Computed values

According to r²SCAN, ceria (CeO2) has a band gap's slope at 300 K of -0.48 meV/K, a band gap's zero point shift of -379 meV, a band gap's shift at 300 K of -447 meV, a band gap's change from 0 to 300 K of -68 meV and a mean electronic permittivity of 6.90. In the lab, it shows an electronic permittivity of 5.31 (single crystal, transmissivity and reflectivity).